With HSE06 hybrid DFT, we obtain for LiAuS2 (space group C2/m) a volume of 19.5 Å³ per atom. With r2SCAN+U, we obtain for VReBr6 (space group P31m) a volume of 30.8 Å³ per atom. Calculations on Cs2AgCrCl6 (space group P-3m1) with r2SCAN+U+rVV10 yield a volume of 27.7 Å³ per atom. Calculations on CuGa5Te8 (space group P-42m) with r2SCAN+rVV10 yield a volume of 29.7 Å³ per atom. Calculations on Cs2MgAg2P2 (space group C2/m) with HSE06 hybrid DFT yield a volume of 38.1 Å³ per atom. With DFT (PBE), we obtain for Be4Al4C5 (space group R3m) a volume of 9.4 Å³ per atom. Calculations on LuSbO4 (space group C2/c) with r2SCAN meta-GGA yield a volume of 12.0 Å³ per atom. With r2SCAN meta-GGA, we obtain for Li2NiW2O8 (space group P-1) a volume of 10.2 Å³ per atom. Experiment gives it a volume of 10.34 Å³/atom (diffraction). Calculations on beta-K2Te2 (space group P63/mmc) with r2SCAN+rVV10 yield a volume of 40.6 Å³ per atom. When it is measured, the volume is 42.70 Å³/atom (diffraction). With DFT (PBE), we obtain for EuNbN2 (space group R-3m) a volume of 12.8 Å³ per atom. With r2SCAN+rVV10, we obtain for CsCoO2 (space group Cmcm) a volume of 21.5 Å³ per atom. Calculations on K2LiLuBi2 (space group P-4m2) with r2SCAN+rVV10 yield a volume of 34.1 Å³ per atom. With r2SCAN meta-GGA, we obtain for YAu2Ge2 (space group I4/mmm) a volume of 19.8 Å³ per atom. With r2SCAN meta-GGA, we obtain for 15R-ZnS a volume of 19.6 Å³ per atom. In experiments on it, the volume is 19.85 Å³/atom (15-layer polytype, diffraction). Calculations on RbSr2InBr6 (space group Pmn21) with r2SCAN+rVV10 yield a volume of 36.1 Å³ per atom. With r2SCAN meta-GGA, we obtain for ZrPtH (space group Cmcm) a volume of 13.1 Å³ per atom. With r2SCAN meta-GGA, we obtain for ZrTi3Be2B2 (space group Pmm2) a volume of 12.5 Å³ per atom. Calculations on Cs2AgAuCl6 (space group Fm-3m) with r2SCAN+rVV10 yield a volume of 26.6 Å³ per atom. Experimentally, it has a volume of 28.53 Å³/atom (diffraction). Calculations on Ac2CuNiO5 (space group Cmmm) with r2SCAN meta-GGA yield a volume of 13.5 Å³ per atom. With DFT (PBE), we obtain for H2Si2O3 (space group P321) a volume of 18.2 Å³ per atom. Experiment gives H2Si2O3 (R-3) a volume of 12.80 Å³/atom (29 K, diffraction). With r2SCAN meta-GGA, we obtain for LiNiO2 (space group C2/m) a volume of 8.3 Å³ per atom. Calculations on NaNi2AlO6 (space group P312) with r2SCAN+rVV10 yield a volume of 11.2 Å³ per atom. Calculations on elpasolite Cs2NaBiF6 with r2SCAN meta-GGA yield a volume of 19.2 Å³ per atom. Experimentally, it has a volume of 19.40 Å³/atom (diffraction). Calculations on Gd7O3N5 (space group R3m) with DFT (PBE) yield a volume of 16.2 Å³ per atom. With DFT (PBE), we obtain for CsB2F7 (space group P-421m) a volume of 18.2 Å³ per atom. With r2SCAN+rVV10, we obtain for ZnMn2S3 (space group Cm) a volume of 19.7 Å³ per atom. Calculations on TlBaPO4 (space group P-3m1) with HSEsol yield a volume of 16.0 Å³ per atom. With DFT (PBE), we obtain for TiW2B4 (space group Immm) (no spin) a volume of 9.6 Å³ per atom. Calculations on rutile RhO2 with r2SCAN meta-GGA yield a volume of 10.4 Å³ per atom. Calculations on Mn2RhHg (space group I4/mmm) with r2SCAN meta-GGA yield a volume of 15.8 Å³ per atom. With r2SCAN meta-GGA, we obtain for K2CaSi4 (space group R3m) a volume of 27.4 Å³ per atom. Calculations on TiMnB4 (space group P6/mmm) with r2SCAN meta-GGA yield a volume of 8.4 Å³ per atom.